Volume: theory against experiment

RbTiO(PO4) (Pna21): calculated: PBE0 13.95 Å³/atom; LDA 13.43 Å³/atom; PBE 14.44 Å³/atom | expt.: 14.00 Å³/atom (diffraction); 13.91 Å³/atom (293 K, diffraction)
bowieite (Rh2S3): calculated: PBE0 15.47 Å³/atom; PBEsol 15.29 Å³/atom; PBE 15.92 Å³/atom | expt.: 15.54 Å³/atom (diffraction)
dhcp Nd: calculated: r²SCAN 35.6 Å³/atom | expt.: 34.18 Å³/atom (diffraction)
C12H12Br4CuN2 (P-1): calculated: r²SCAN+D3(BJ) 12.08 Å³/atom; r²SCAN+rVV10 11.98 Å³/atom; rVV10 12.21 Å³/atom | expt.: 12.62 Å³/atom (120 K, diffraction)
CuSiF6·4H2O (P21/c): calculated: r²SCAN+U+rVV10 8.38 Å³/atom; r²SCAN+rVV10 8.39 Å³/atom | expt.: 8.87 Å³/atom (296 K, diffraction)
Cs3AuO2 (P21/c): calculated: r²SCAN+rVV10 28.09 Å³/atom | expt.: 28.83 Å³/atom (diffraction)
C5H7Br2ClN2O (P21/c): calculated: r²SCAN+rVV10 12.52 Å³/atom | expt.: 13.19 Å³/atom (293 K, diffraction)
K2W(O2)4 (R-3c): calculated: r²SCAN 14.91 Å³/atom; r²SCANh 14.9 Å³/atom | expt.: 14.92 Å³/atom (diffraction)